First-principles data

| Crystal | Space group | Case | Functional | Remark | Result | observed |
|---|---|---|---|---|---|---|
| Li4ZrTiO6 | C2 | - | DFT (PBEsol) | - | B0 122 GPa | - |
| Fe6Ge2P | P-62m | neutral Ge vacancy, 27-atom cell | PBEsol+DMFT | - | maximum dynamically screened moment of a d shell in the paramagnetic state 2.000 Bohr magnetons; largest instantaneous d-shell magnetic moment 2.418 Bohr magnetons | - |
| La4AsTe3 | Cmmm | Br_Te defect (site 2 of 2), 1 in 12 | r2SCAN+SOC | - | N(E) within ~0.4 eV of EF 0.542 states/eV per atom | - |
| ZrPd3(100) | I4/mmm | 5.9 Å film | EAM (force field) | - | surface energy σ 1.68 J/m2 | - |
| C15 TiCo2 | Fd-3m | Nb_Ti defect, 1 in 8 | DFT (r2SCAN) | - | N(E) within ~0.4 eV of EF 1.332 states/eV per atom | - |
| HgSbTeI(010) | Cm | 6.4 Å film | HISS | - | electron affinity (EA) 3.93 eV | - |
| Co2Ni7(11-20) | P-31m | 4.2 Å film | DFT (r2SCAN) | - | N(E) within ~0.2 eV of EF 1.050 states/eV per atom; spin polarization near EF -73.20 %; max. atomic spin moment ms 2.062 Bohr magnetons | - |
| Ti5Co | P63/mmc | (10-10) surface, 14.1 Å film | MEAM (force field) | - | surface energy σ 2.53 J/m2 | - |
| W2S3Se | Cm | 2D sheet, 2 layers | optB88-vdW | doubtful | electron effective mass m* 0.43 m0 | - |
| Ba4SnP(101) | P4/mmm | 18.2 Å film | hybrid DFT (HSE06) | - | N(E) within ~0.2 eV of EF 0.489 states/eV per atom | - |
| Hf5Se6Te4 | - | sheet | DFT (LDA) | - | WF 5.13 eV | - |
| Y5Zr3N8 | R-3m | V_N[0] defect (next to 3 Y and 3 Zr), 32-atom cell, from the pure elements | hybrid DFT (HSE06) | doubtful: it includes the strain energy of another functional's geometry | E_form 4.00 eV | - |
| Rb2Cu2TiTe4 | C222 | - | PBE0 | - | calculated width of the largest electronic gap close to EF 2.186 eV; calculated ε(lowest unoccupied) − ε(highest occupied) 2.186 eV | - |
| arsenopyrite-type FeAsSe(010) | - | 14.5 Å film | DFT (r2SCAN) | - | surface energy σ 1.14 J/m2 | - |
| TiCo2Al3 | P4/mmm | - | HSEsol | - | N(E) within ~0.4 eV of EF 0.351 states/eV per atom | - |
| CsScTl2Cl6 | R3 | neutral Cl vacancy (site 2 of 2), 30-atom cell | hybrid DFT (HSE06) | - | total magnetic moment per cell 1 Bohr magnetons | - |
| Cd2Hg3STe4 | Cm | (010) surface, 6.8 Å film | hybrid DFT (HSE06) | - | electron affinity (EA) 3.86 eV | - |
| chalcopyrite ZnGeP2 | I-42d | Ag substituting for Zn, 1 in 10 | WC | doubtful: it includes the strain energy of another functional's geometry | substitution energy 1.46 eV | - |
| SrHgO2 | R-3m | - | SevenNet-l3i5 (machine-learned potential) | - | ΔHf -1.69 eV/atom | - |
| MgCd3Zn2S6 | Cm | - | DFT (PBEsol) | - | ΔHf -0.82 eV/atom | - |
| BaSrSe2O6 | R-3 | - | DSH | - | calculated width of the largest electronic gap close to EF 7.564 eV; calculated ε(lowest unoccupied) − ε(highest occupied) 7.564 eV | - |
| ZrTi2N3 | P-3m1 | - | hybrid DFT (HSE06) | - | N(E) within ~0.4 eV of EF 0.302 states/eV per atom | - |
| Al3N2As | P63mc | Zn_Al defect (next to 4 N), 1 in 24 | vdW-DF3-opt2 | doubtful: it includes the strain energy of another functional's geometry | substitution energy 0.85 eV | - |
| Cu2MnGeS4 | Pmn21 | - | DFT (PBEsol) | - | max. atomic spin moment ms 4.012 Bohr magnetons | ordered moment = 4.3 μB (for Mn, neutron diffraction) |
| Cs3KTa3BiO12 | R-3m | - | DFT (r2SCAN) | - | volume 14.1 A^3/atom | - |
| In5NP2As2 | Cm | - | BEEF-vdW | - | calculated band gap 0.00 eV | - |
| Sr3Zn6Al3Si2Ge | C2 | - | vdW-DF2 | - | N(E) within ~0.4 eV of EF 0.235 states/eV per atom | - |
| wurtzite-kesterite Cu2ZnSiS4 | - | Ge_Si defect, 1 in 4 | hybrid DFT (HSE06) | doubtful: it includes the strain energy of another functional's geometry | substitution energy 0.97 eV | - |
| Mg3WO6(001) | P21/c | 11.3 Å film | LAK | - | calculated band gap 3.72 eV | - |
| V2W | P63/mmc | - | MACE-MPA-0 (machine-learned potential) | - | C44 70.31 GPa; ν_VRH 0.333; longitudinal wave speed cL in a polycrystal 5.340 km/s; transverse sound velocity vt of the polycrystalline aggregate 2.671 km/s; Debye temperature from elastic constants 368.0 K | - |
| TiB2 | P-3m1 | Mn_Ti defect, 1 in 18 | hybrid DFT (HSE06) | - | substitution energy 3.50 eV | - |
| RbCoBiCl6 | P312 | - | SevenNet-0 (machine-learned potential) | - | C44 6.29 GPa; ν_VRH 0.362; longitudinal wave speed cL in a polycrystal 2.826 km/s; transverse sound velocity vt of the polycrystalline aggregate 1.312 km/s; Debye temperature from elastic constants 138.5 K | - |